First-principles data

compound & symmetry & case & functional & vacuum work function [eV] & observed \\
\hline
(130) ZnHf$_4$N$_2$ surface & #63 & - & r²SCAN & 3.73 & - \\
(011) SnAuK surface & #62 & - & r²SCAN & 2.29 & - \\
Ni2TaAl & Fm-3m & (331) surface, no spin & r²SCAN & 4.59 & - \\
Hf5NiSb3 & P63/mcm & (11-20) surface, no spin & r²SCAN & 4.10 & - \\
(110) B2 AlNi surface & - & spin-unpolarized & r²SCAN & 4.84 & work function 4.8 eV (single crystal, (110) face) \\
Sr2Au3Bi & Pmmn & (121) surface & r²SCAN & 3.56 & - \\
SrAg2In5 & Immm & (101) surface & r²SCAN & 3.58 & - \\
(114) Ga$_2$Fe$_5$Si surface & #139 & - & r²SCAN & 4.65 & - \\
(301) Pd$_3$Ge surface & #140 & - & r2SCAN+rVV10 & 4.63 & - \\
AlB2-type MgB2 & P6/mmm & (10-13) surface & PBEsol & 4.40 & - \\
(130) SnZr$_3$C surface & #63 & - & r²SCAN & 3.84 & - \\
HoFe2Si2 & I4/mmm & (103) surface & r²SCAN & 3.96 & - \\
(001) NiNb$_2$Si$_2$ surface & #12 & spin-unpolarized & r²SCAN & 4.82 & - \\
(151) ZnAu$_2$Mg$_3$ surface & #65 & - & r²SCAN & 3.89 & - \\
(105) In$_4$Sb$_3$Se surface & #139 & - & r2SCAN+rVV10 & 4.38 & - \\
(11$\bar{2}$4) TiHfB$_4$ surface & #191 & - & r²SCAN & 4.12 & - \\
(101) NiLa$_2$Sb surface & #62 & - & r²SCAN & 3.52 & - \\
(101) In$_4$As$_3$S surface & #121 & - & r2SCAN+rVV10 & 4.25 & - \\
(131) RhLaGe$_2$ surface & #63 & - & r²SCAN & 3.75 & - \\
Hf2Mo2C3 & C2/m & (101) surface & r²SCAN & 3.80 & - \\
(001) TeSe$_4$I surface & #12 & - & r2SCAN+rVV10 & 5.42 & - \\
(100) PdMg$_6$ surface & #63 & - & r²SCAN & 3.49 & - \\
(201) beta1-ZnNi surface & #123 & spin-unpolarized & r²SCAN & 4.36 & - \\
(201) Pt$_5$Fe$_2$ surface & #15 & - & r²SCAN & 5.24 & - \\
(105) La$_3$P$_2$S surface & #71 & - & r2SCAN+rVV10 & 2.68 & - \\
(10$\bar{1}$7) Zn$_7$Ag$_6$ surface & #166 & - & r²SCAN & 4.30 & - \\
(10$\bar{1}$2) Cd$_4$SrLi surface & #191 & - & r²SCAN & 3.39 & - \\
(11$\bar{2}$0) Al$_3$Ni$_4$Ta surface & #166 & spin-unpolarized & r²SCAN & 4.64 & - \\
(20$\bar{1}$) Pt$_6$Si$_5$ surface & #11 & - & r²SCAN & 4.93 & - \\
Sc5Sb4S & I4/m & (310) surface & r2SCAN+rVV10 & 4.00 & - \\
(100) W$_2$TiSi$_6$ surface & #21 & - & r²SCAN & 4.31 & - \\
(151) TiGeSi surface & #63 & - & r²SCAN & 4.41 & - \\